Simulation summary

According to DFT (PBE), β-SnCsI3 has a cell parameter a of 8.755 angstrom, a unit-cell parameter c of 6.392 angstrom, a mass per unit volume of 4.286 g/cm³ and an average distance from each atom to its closest neighbor of 3.342 angstrom. In the lab, it shows a = 8.718, c = 6.191 Å (tetragonal perovskite, 350 K).

According to DFT (PBE), monoclinic ordered Ni5Ga1.5Al1.5 [Pm, no. 6] has an atomic volume of 11.8 A^3/atom.

According to PW91, tetragonal Ti2CaPbO6 [I-42m, no. 121] (remark: doubtful) has an effective mass of electrons of 0.86 m_0.

According to B3PW91, hexagonal WS2 [P6_3/mmc, no. 194] (uniaxial strain ∥ [11-20]: -1.2%) has a computed electronic band gap of 1.86 eV. Measurements on unstrained WS2 (P63/mmc) find a band gap of 1.35 eV (indirect).

At the DFT-LDA level, hexagonal SnMo2WSe8 [P-6m2, no. 187] shows an electronic density of states near the Fermi level (within about 0.4 eV) of 0.196 states/eV per atom.

According to vdW-DF, orthorhombic ScBN2 [Pmma, no. 51] has a directional harmonic mean hole mass ⟨1/mh*⟩⁻¹ of 0.736 m_0.

At the PBE+D3(BJ) level, trigonal ordered MoS1.5Te0.5 [P3m1, no. 156] (+4.5% strain along the [0001] axis, no transverse cell relaxation) shows an average distance from each atom to its closest neighbor of 2.462 angstrom, a smallest first-neighbour distance of molybdenum of 2.399 angstrom and a maximum distance from Mo to its first-shell neighbors of 2.709 angstrom.

At the HSE03 level, AlBAs2 [R3m] shows a computed minimum direct band gap of 1.230 eV.

According to DFT (PBE), tetragonal BiInPd4Y4 [P4/m, no. 83] (at the lattice parameters of Y4Pd4AlBi) has an average distance from each atom to its closest neighbor of 2.845 angstrom and a ⟨d⟩ from the In site to its 4 NNs of 2.915 angstrom.

According to MACE-MPA-0 (machine-learned potential), spinel Ti2CuS4 ((001) biaxial strain, ε = -1%) has a strain energy per atom of 1.197 meV per atom and an average in-plane normal stress (+ tensile, − compressive) of -1.080 GPa.

At the HSE06 hybrid DFT level, rhombohedral Zr3SrO6 [R32, no. 155] (remark: doubtful: the step to a band edge, which was taken from another method's bands, may not hold here) shows a computed electronic band gap of 0.39 eV.

At the DFT (PBEsol) level, ZrTi2N3 [P-3m1] (+1.5% biaxial strain in the (0001) plane) shows an atomic volume of 10.3 A^3/atom.

At the DFT (PBEsol) level, trigonal Al2GaAs3 [P3m1, no. 156] (+1.5% equibiaxial strain in (0001), other strain components zero) (remark: without LO-TO splitting) shows a highest optical phonon frequency at Γ of 360 cm⁻¹.

At the DFT (PBEsol) level, rock-salt CrN [Fm-3m, no. 225] (remark: not the ground state) shows a bulk modulus B of 211 GPa. As measured, CrN (Fm-3m) has a bulk modulus of 257 GPa (powder, 300 K, synchrotron X-ray diffraction in a large-volume press).

According to DFT-LDA, rhombohedral ordered HgSe0.5Te0.5 [R-3m, no. 166] has an electronic density of states near the Fermi level (within about 0.2 eV) of 0.549 states/eV per atom and an average Fermi velocity of 6.983 10⁵ m/s.

At the DFT (PBEsol) level, trigonal AlB2P2As [P3m1, no. 156] ((10-10) biaxial strain, ε = +1%) shows a unit-cell parameter c of 9.071 angstrom, a mass per unit volume of 3.490 g/cm³, an average distance from each atom to its closest neighbor of 2.078 angstrom, a smallest first-neighbour distance of aluminum of 2.361 angstrom, a maximum distance from Al to its first-shell neighbors of 2.394 angstrom and a (10-10) out-of-plane strain of -0.572 %.

At the DFT (PBEsol) level, monoclinic HfSi2O6 [C2, no. 5] shows a ⟨d⟩ from the Si site to its 4 NNs of 1.630 angstrom.

According to DFT (PBE), tetragonal ordered PbZr0.5Hf0.5O3 [I4mm, no. 107] (remark: doubtful) has a unit-cell parameter c of 8.527 angstrom.

According to GFN1-xTB (tight binding), TaSi4C5 [Imm2] has an electronic density of states near the Fermi level (within about 0.2 eV) of 0.447 states/eV per atom.

According to DFT (PBE), MnPtAgPb [F-43m] has an electronic density of states near the Fermi level (within about 0.4 eV) of 0.419 states/eV per atom, an electron spin polarization in an energy window around EF of -15.58 % and a largest on-site spin moment of 3.832 μB.

At the HSEsol level, MoVP2I2 [P-6m2] (at 1.5 GPa) shows a largest on-site spin moment of 1.723 μB.

According to r2SCAN meta-GGA, monoclinic SbGa3N2AsP [Cm, no. 8] has an atomic volume of 17.5 A^3/atom.

According to HSE03, tetragonal NbFeBa2O6 [P4/mmm, no. 123] (alternating spin-up and spin-down (100) planes) has a largest on-site spin moment of 4.173 μB.

At the PET-OMat-S+D3(BJ) (machine-learned potential) level, hexagonal MoSeTe [P-6m2, no. 187] (P-6m2 ordering, 7% unlike pairs) shows an energy difference ΔE with respect to the P-6m2 arrangement having 0% dissimilar-atom pairs of -1.676 meV per atom.

At the DFT (PBE) level, tetragonal ScCaRbN2 [P-4m2, no. 115] (remark: doubtful) shows a directional harmonic mean hole mass ⟨1/mh*⟩⁻¹ of 3.453 m_0.

At the PET-MAD-S 1.6 (machine-learned potential) level, beta-Ge3N4 shows an atomic volume of 12.3 A^3/atom.

According to DFT (PBE), cubic HgCu3C [Pm-3m, no. 221] ((001) biaxial strain, ε = +2.4%) has an electronic density of states near the Fermi level (within about 0.2 eV) of 0.329 states/eV per atom, a strain energy per atom of 9.955 meV per atom and an average in-plane normal stress (+ tensile, − compressive) of 5.015 GPa.

According to PBE+D3, hexagonal ordered Ge1.5Si1.5N4 [P-6, no. 174] ((0001) biaxial strain, ε = -1.5%) has a directional harmonic mean hole mass ⟨1/mh*⟩⁻¹ of 1.272 m_0.

According to DFT (PBEsol), CuCrTiTe4 [Ima2] has an atomic volume of 24.4 A^3/atom.

At the DFT (PBE) level, B2 AlRu [Pm-3m, no. 221] (remark: without LO-TO splitting) shows a highest optical phonon frequency at Γ of 311 cm⁻¹.

At the DFT (PBE) level, wurtzite InP [P63mc] shows an atomic volume of 26.4 A^3/atom. When InP (F-43m) is measured, the volume is 25.27 Å³/atom (diffraction).

At the PW91 level, tetragonal Hf2LaKO6 [P4/mmm, no. 123] (under 3 GPa) shows a computed electronic band gap of 3.43 eV.